Simulation summary

| Compound | Space group | Case | Theory | Remark | Result | measured |
|---|---|---|---|---|---|---|
| Pt₃Au | Cmmm | - | DFT (r2SCAN) | - | unit-cell edge length a 5.632 angstrom; unit cell dimension b 8.034 angstrom; unit cell dimension c 2.791 angstrom; mass density 20.57 g/cm3; mean nearest-neighbor separation 2.791 angstrom | - |
| Sc2CuAg2 | I4/mmm | - | DFT-PBEsol | - | unit-cell edge length a 3.390 angstrom; unit cell dimension c 15.24 angstrom; mass density 7.002 g/cm3; mean nearest-neighbor separation 2.833 angstrom; average distance from Cu to its 8 nearest neighbors 2.835 angstrom | - |
| Ti6N | P-31m | - | DFT (r2SCAN) | - | unit-cell edge length a 5.115 angstrom; unit cell dimension c 4.752 angstrom; mass density 4.646 g/cm3; mean nearest-neighbor separation 2.075 angstrom; shortest Ti–X distance (X in the first shell) 2.075 angstrom; longest Ti bond length in the first coordination shell 2.075 angstrom | - |
| PbCd₂SeTe₂ | Cm | - | DFT (r2SCAN) | - | unit-cell edge length a 15.44 angstrom; unit cell dimension b 4.539 angstrom; unit cell dimension c 6.642 angstrom; mass density 5.830 g/cm3; mean nearest-neighbor separation 2.783 angstrom; conventional-cell β 110.3 ° | - |
| Hg₂GeSiAs₄ | I-4 | - | DFT (r2SCAN) | - | unit-cell edge length a 5.940 angstrom; unit cell dimension c 11.21 angstrom; mass density 6.727 g/cm3; mean nearest-neighbor separation 2.452 angstrom | - |
| BaSr5Si2O10 | Fmm2 | -3.6% biaxial strain in the (001) plane | DFT (r2SCAN) | - | unit-cell edge length a 9.471 angstrom; unit cell dimension b 10.46 angstrom; unit cell dimension c 10.33 angstrom; mass density 5.138 g/cm3; mean nearest-neighbor separation 2.003 angstrom; shortest Si–X distance (X in the first shell) 1.620 angstrom | - |
| MgAl2O4 spinel | Fd-3m | -0.8% biaxial strain in the (111) plane | DFT (r2SCAN) | - | unit-cell edge length a 8.046 angstrom; mass density 3.629 g/cm3; mean nearest-neighbor separation 1.911 angstrom; shortest Mg–X distance (X in the first shell) 1.927 angstrom; longest Mg bond length in the first coordination shell 1.936 angstrom; perpendicular strain ε⊥ along the (111) normal 0.398 % | unstrained MgAl2O4 (spinel, Fd-3m): a = 8.08 Å (299 K, X-ray diffraction), density = 3.578 g/cm³ (298 K) |
| MgAs₂ | I4₁22 | - | hybrid DFT (HSE06) | - | unit-cell edge length a 7.938 angstrom; unit cell dimension c 4.602 angstrom; mass density 3.989 g/cm3; mean nearest-neighbor separation 2.523 angstrom; average distance from As to its 4 nearest neighbors 2.559 angstrom | - |
| Hf3CN | R3m | - | DFT (r2SCAN) | - | unit-cell edge length a 3.260 angstrom; unit cell dimension c 23.41 angstrom; mass density 12.98 g/cm3; mean nearest-neighbor separation 2.263 angstrom | - |
| mercurous iodide | I4/mmm | - | HSE06+D3 | doubtful: two programs disagree under rev-vdW-DF2 | unit-cell edge length a 5.049 angstrom | a = 4.92, c = 11.61 Å (tetragonal) |
| InAl₂BP₄ | P3m1 | - | DFT (r2SCAN) | - | unit-cell edge length a 3.779 angstrom; unit cell dimension c 12.67 angstrom; mass density 3.217 g/cm3; mean nearest-neighbor separation 2.252 angstrom | - |
| Y4AsP2Se | P2/m | - | DFT (r2SCAN) | - | unit-cell edge length a 7.013 angstrom; unit cell dimension b 4.048 angstrom; unit cell dimension c 7.037 angstrom; mass density 5.034 g/cm3; mean nearest-neighbor separation 2.834 angstrom; conventional-cell β 109.3 ° | - |
| In₄S₂Te₃Se | P1 | under biaxial strain of -1% in the (010) plane | hybrid DFT (HSE06) | - | unit-cell edge length a 7.190 angstrom; unit cell dimension b 7.431 angstrom; unit cell dimension c 7.396 angstrom; mass density 4.987 g/cm3; mean nearest-neighbor separation 2.552 angstrom; shortest Te–X distance (X in the first shell) 2.798 angstrom | - |
| TaNb₂Au₆ | R-3m | pressure: 4 GPa | DFT (r2SCAN) | - | unit-cell edge length a 8.011 angstrom; unit cell dimension c 8.187 angstrom; mass density 16.95 g/cm3; mean nearest-neighbor separation 2.685 angstrom; shortest Au–X distance (X in the first shell) 2.668 angstrom; longest Au bond length in the first coordination shell 3.003 angstrom | - |
| Ti₃Fe₂Zn | P4/mmm | - | DFT (r2SCAN) | - | unit-cell edge length a 2.964 angstrom; unit cell dimension c 9.220 angstrom; mass density 6.574 g/cm3; mean nearest-neighbor separation 2.572 angstrom; average distance from Zn to its 14 nearest neighbors 2.833 angstrom | - |
| Cs₄Na₄PoTe₃ | I4mm | - | DFT (r2SCAN) | - | unit-cell edge length a 7.578 angstrom; unit cell dimension c 17.27 angstrom; mass density 4.069 g/cm3; mean nearest-neighbor separation 3.432 angstrom | - |
| CuGeSbTe | R3m | - | DFT (r2SCAN) | - | unit-cell edge length a 4.254 angstrom; unit cell dimension c 20.82 angstrom; mass density 5.887 g/cm3; mean nearest-neighbor separation 2.560 angstrom; shortest Cu–X distance (X in the first shell) 2.536 angstrom; longest Cu bond length in the first coordination shell 2.553 angstrom | - |
| FeC2N2S2 | C2/m | -1.5% uniaxial strain along [100] | r2SCAN+rVV10 | not the ground state | unit-cell edge length a 10.39 angstrom; unit cell dimension b 3.704 angstrom; unit cell dimension c 6.146 angstrom; mass density 2.499 g/cm3; mean nearest-neighbor separation 1.419 angstrom; shortest S–X distance (X in the first shell) 1.638 angstrom | FeC2N2S2 (C2/m): a = 10.63, b = 3.742, c = 6.168 Å (10 K, neutron powder diffraction, on the paper's own axes) |
| Co₄Al₃Ge | P4/mmm | - | DFT-PBEsol | - | unit-cell edge length a 2.836 angstrom; unit cell dimension c 11.32 angstrom; mass density 7.097 g/cm3; mean nearest-neighbor separation 2.437 angstrom; shortest Co–X distance (X in the first shell) 2.425 angstrom; longest Co bond length in the first coordination shell 2.881 angstrom | - |
| MgGa₂Se₃Te | P1 | -0.75% uniaxial strain parallel to [010] | DFT (r2SCAN) | - | unit-cell edge length a 5.844 angstrom; unit cell dimension b 5.901 angstrom; unit cell dimension c 6.833 angstrom; mass density 4.590 g/cm3; mean nearest-neighbor separation 2.476 angstrom; shortest Se–X distance (X in the first shell) 2.425 angstrom | - |
| ScTi₂PtN | I4/mcm | - | DFT (r2SCAN) | - | unit-cell edge length a 5.728 angstrom; unit cell dimension c 8.800 angstrom; mass density 8.046 g/cm3; mean nearest-neighbor separation 2.227 angstrom | - |
| SnSTe | C2/m | under biaxial strain of -0.8% in the (100) plane | r2SCAN+rVV10 | - | unit-cell edge length a 13.44 angstrom; unit cell dimension b 3.837 angstrom; unit cell dimension c 6.662 angstrom; mass density 5.404 g/cm3; mean nearest-neighbor separation 2.703 angstrom; shortest Sn–X distance (X in the first shell) 2.608 angstrom | - |
| C₃IN | P2₁/m | - | HSE06+D3 | - | unit-cell edge length a 5.564 angstrom; unit cell dimension b 6.849 angstrom; unit cell dimension c 6.099 angstrom; mass density 2.534 g/cm3; mean nearest-neighbor separation 1.343 angstrom; conventional-cell β 93.81 ° | - |
| Al₃B₂P₅ | Imm2 | - | hybrid DFT (HSE06) | - | unit-cell edge length a 3.558 angstrom; unit cell dimension b 18.38 angstrom; unit cell dimension c 5.068 angstrom; mass density 2.580 g/cm3; mean nearest-neighbor separation 2.120 angstrom; average distance from Al to its 4 nearest neighbors 2.330 angstrom | - |